Computed values

Formula & Space group & System & Functional & Remark & Result & expt. \\
\hline
rhombohedral RhCo (11-20) & R-3m & d_slab = 7.8 Å & optB86b-vdW & - & calculated band gap 0.00 eV & - \\
rhombohedral InBP2 (11-20) & R3m & d_slab = 5.5 Å & rev-vdW-DF2 & - & ionization potential 4.40 eV & - \\
Co3NiSi8 & Pmmm & - & PBEsol & - & density of states within about 0.4 eV of the Fermi level 0.262 states/eV per atom & - \\
orthorhombic platinum monogermanide & - & - & PBEsol & - & lattice constant a 5.755 Å; lattice constant b 3.696 Å; lattice constant c 6.087 Å & a = 5.719, b = 3.697, c = 6.084 Å (diffraction, on the paper's own axes) \\
β-tin silicon (110) & - & d_slab = 8.5 Å & SCC-DFTB (tight binding) & doubtful: the k-mesh, or the interpolation on it, may be too coarse & density of states within about 0.2 eV of the Fermi level 0.393 states/eV per atom & - \\
rhombohedral Ag3Sn & R-3m & - & optB86b-vdW & - & density of states within about 0.4 eV of the Fermi level 0.319 states/eV per atom & - \\
Mg2SnSiN4 & I-4 & neutral Mg vacancy (site 2 of 2), 40-atom cell & PBE & - & net spin moment of the cell 2 μB; largest spin moment on one atom 0.233 μB & - \\
monoclinic CoPdSi2 (100) & P21 & d_slab = 9.3 Å & PBEsol & - & work function 4.68 eV & - \\
3C-aluminum nitride (110) & - & d_slab = 7.8 Å & r2SCAN & - & surface energy 2.55 J/m2 & - \\
211 MAX phase Nb2AlC & - & neutral Nb self-interstitial, supercell size: 32 atoms, reference: pure elements & r2SCAN & doubtful: it includes the strain energy of another functional's geometry & formation energy 3.00 eV & - \\
trigonal Tl2TiF6 & P-3m1 & - & LDA & - & formation energy -2.88 eV/atom & - \\
Li4OI2 & I4/mmm & sheet, 3 layers & r2SCAN+rVV10 & - & ionization potential 6.27 eV & - \\
MnFePtCo & P4mm & - & LDA & - & magnetic moment 2.14 μB/atom & - \\
Hg3ZnTe4 & P-43m & - & PBEsol & - & lattice constant a 6.403 Å & - \\
rhombohedral antimony(III) telluride & R-3m & two-dimensional crystal, 3 ML & LDA & - & electron affinity 4.40 eV & - \\
HfWN2 & P-6m2 & (11-20) surface, 4.4 Å film & vdW-DF-cx & - & density of states within about 0.2 eV of the Fermi level 0.755 states/eV per atom & - \\
α-LiErO2 & - & - & HSE06 & - & calculated band gap 5.35 eV & - \\
alpha-germanium monoselenide & Pnma & two-dimensional crystal, 2 ML & rev-vdW-DF2 & - & electron affinity 3.73 eV & GeSe (Pnma): electron affinity 4.27 eV (ionisation energy less the band gap) \\
monoclinic ordered GeS0.2Se0.4Te0.4 & Cm & - & PBEsol & doubtful: the gap is so narrow that the bands may be inverted & electron effective mass 0.12 m_e & - \\
tetragonal ordered Al0.5In0.5Sb & P-4m2 & - & LDA & - & volume 30.6 Å³/atom & - \\
rhombohedral PtBiSb & R3 & Si on the Sb site (site 2 of 2), sublattice concentration 1/8 & PBEsol & - & substitution energy 0.35 eV & - \\
karrooite (magnesium dititanate) & Cmcm & (001) face, d_slab = 15.0 Å & PBEsol+U & - & ionization potential 5.80 eV & - \\
Cs2AgTiF6 & Fm-3m & - & RPBE & doubtful & density of states within about 0.4 eV of the Fermi level 0.391 states/eV per atom; spin polarisation near the Fermi level 98.82 % & - \\
Cd3ZnTe4 & P-43m & - & PBEsol+D3 & - & formation energy -0.34 eV/atom & - \\
rhombohedral ScVC2 (11-20) & R-3m & d_slab = 9.2 Å & WC & - & work function 3.32 eV & - \\
rhombohedral Ta2Nb2C3 & R3m & neutral Ta monovacancy (3-fold site), 28 atoms per supercell & PBE & - & mean outward shift of the defect site's first shell of neighbours -0.011 Å; largest shift of a host atom 0.083 Å & - \\
tetragonal ordered InP0.4As0.4Sb0.2 (100) & I-4m2 & d_slab = 6.4 Å & LDA & - & electron affinity 4.87 eV & - \\
trigonal ordered Cd0.5Zn0.5O & P3m1 & N on the O site (next to 3 Cd and 1 Zn), -2.4% biaxial strain in the (0001) plane (indexed on the ordered cell), 12.5% N doping & PBE & doubtful & net spin moment of the cell 1.031 μB; largest spin moment on one atom 0.665 μB & - \\
rhombohedral ordered CdS0.2Te0.8 (11-20) & R3m & d_slab = 6.9 Å & SCAN & - & calculated smallest direct gap 1.701 eV & - \\
monoclinic ordered Ge0.5Si0.5O2 & P21/c & Bi on the Ge site, sublattice concentration 1/8 & PBEsol & - & net spin moment of the cell 0.924 μB; largest spin moment on one atom 0.212 μB & - \\
trigonal ZrTiNbN3 (11-20) & P3m1 & d_slab = 9.3 Å & PBEsol & - & surface energy 2.63 J/m2 & - \\
orthorhombic TiTaAl4 & Amm2 & Pb on the Al site (site 2 of 4), sublattice concentration 1/24 & PBEsol & - & lattice constant a 4.009 Å; lattice constant b 3.904 Å; lattice constant c 12.23 Å; mean distance from the doped site to its 12 nearest neighbours 2.893 Å; change in volume per atom 1.803 % & - \\